First-principles data

We ran r²SCAN+rVV10 on the (010) facet of SrYCuTe3 [Cmcm, No. 63] and found that its specific surface energy is 0.55 J m-2.
When Ni4TiGeO8 [F-43m, No. 216] is calculated with r²SCAN+U, the calculated minimum vertical gap between the valence and conduction bands is 3.13 eV.
When Ag2PbTe3 [Immm, No. 71] is calculated with r²SCAN+rVV10, the ρ is 8.22 g/cm3, the E_compound − E_competing phases is 82 meV atom⁻¹, the cohesive energy (E_coh) is 2.95 eV atom⁻¹ and the Fermi-level density of states is 0.52 per eV per atom.
When the (001) surface of ZrSnTe [P4/nmm] is calculated with r2SCAN, the specific surface energy is 0.36 J m-2.
We ran the study of adsorption in HSE06+D4 (starting from r²SCAN's structures) on the (130) surface of AgCuS [Cmcm] and found that its HSE06+D4 adsorption energy of hydrogen is 1.05 eV.
We ran HSE06 on BeGeAsP [I2_12_12_1, No. 24] and found that its cell volume per atom is 18.5 Å³/atom.
We ran r²SCAN+rVV10 on Cu3PSe4 [I-42m, No. 121] and found that its ΔHf is -0.19 eV atom⁻¹.
When CuCdVO4 [Cmcm, No. 63] is calculated with r²SCAN+U+rVV10, the ρ is 5.57 g/cm3 and the E_compound − E_competing phases is 9 meV atom⁻¹.
We ran r²SCAN+rVV10 on the (001) surface of Cs2CO3 [P21/c] and found that its specific surface energy is 0.33 J m-2.
We ran r²SCAN+rVV10 on the (101) surface of Hf3ZrN [P2/m] and found that its specific surface energy is 2.17 J m-2.
We ran r2SCAN on the (011) facet of MgPd2Si [Pnma, No. 62] (slab: large) and found that its E_ads(H) from r2SCAN is -0.20 eV, its E_ads(S) from r2SCAN is -1.30 eV and its E_ads(H) − E_ads(S) (r2SCAN) is 1.10 eV.
When MgBeS2 [I-42d, No. 122] is calculated with HSE06, the ΔHf is -1.33 eV atom⁻¹.
When TeO2 [P43212] is calculated with r²SCAN+rVV10, the cell volume per atom is 14.6 Å³/atom. When it is measured, the volume is 14.66 Å³/atom (diffraction).
When Cu2BeGeS4 [I-4] is calculated with HSE06, the calculated energy band gap is 2.20 eV.
When the (10-10) facet of Cu2Zn [P-3m1, No. 164] is calculated with r²SCAN+rVV10, the workfunction is 4.58 eV.
We ran r2SCAN on CdAs2 [I4122] and found that its ρ is 5.71 g/cm3, its E_compound − E_competing phases is -31 meV atom⁻¹ and its cohesive energy (E_coh) is 2.41 eV atom⁻¹. When it is measured, the density is 5.88 g/cm³ (tetragonal).
We ran r2SCAN on Rb3GeS3 [C2/m, No. 12] and found that its B0 is 21 GPa.
We ran r²SCAN+rVV10 on a neutral vacancy on the N sublattice in MgIn2N2 [R-3m, No. 166] (N-rich) and found that its formation enthalpy is 1.06 eV.
When RbAlMo2O8 [P-3m1, No. 164] is calculated with r²SCAN+rVV10, the energy separation to the next conduction band at the CBM is 0.00 eV, the minimum energy spacing between the highest and second-highest valence bands near the band edge is 0.07 eV, the effective hole mass mh* along the direction of smallest mass is 2.07 mₑ, the hole effective mass in the heaviest direction is 37.51 mₑ, the energy separation between the VBM and the opposite-spin valence band edge is 0.00 eV and the splitting between the top two valence bands at the VBM is 0.34 eV.
We ran r²SCAN+rVV10 on LaNdTe3 [Pnma, No. 62] and found that its cell volume per atom is 33.3 Å³/atom.
We ran RPBE on the (105) facet of TlSn2Se3 [Immm, No. 71] (remark: perhaps lowered by a distortion) and found that its specific surface energy is 0.02 J m-2.
We ran G0W0 with spin-orbit coupling on Bi6TeO12 [R-3, No. 148] and found that its calculated energy band gap is 3.56 eV.
We ran r2SCAN on Zn2Te3O8 [C2/c] and found that its electronic part of the relative permittivity at the r²SCAN level is 4.06.
We ran HSE06 on CuZn2AlSe4 [I-4, No. 82] and found that its calculated energy band gap is 2.25 eV.
When CdAlSbTe [Pmn2_1, No. 31] is calculated with HSE06, the calculated minimum vertical gap between the valence and conduction bands is 1.75 eV and the calculated SOC-corrected band gap is 1.53 eV.
When 2H-SnS2 [P-3m1] is calculated with r²SCAN+rVV10, the B0 is 36 GPa. Experimentally, it has a bulk modulus of 27.9 GPa.
When a Ti substitutional on Ag in chalcopyrite AgInS2 is calculated with the study of a defect (r²SCAN, against HSE06's band edges), the defect formation energy for a midgap Fermi level, minimized over the allowed atomic chemical potentials is 1.46 eV.
When the (0001) facet of Pb3Bi2Te6 [R-3m, No. 166] is calculated with the study of adsorption in HSE06+D4 (starting from r²SCAN+rVV10's structures), the HSE06+D4 adsorption energy of hydrogen is 1.21 eV.
We ran r²SCAN+rVV10 on BaPb(BO3)2 [R-3, No. 148] and found that its B0 is 100 GPa.
When Ca2Ir3Al9 [Cmcm, No. 63] is calculated with r2SCAN, the cell volume per atom is 16.9 Å³/atom. As measured, it has a volume of 16.87 Å³/atom (293 K, diffraction).
We ran B3LYP on PbMg26Se27 [Fm-3m, No. 225] and found that its calculated energy band gap is 3.11 eV.
When a neutral vacancy on the N sublattice in Gd3Ni2Si2N3 [I4/mmm, No. 139] (N-rich) is calculated with r2SCAN, the formation enthalpy is 2.98 eV.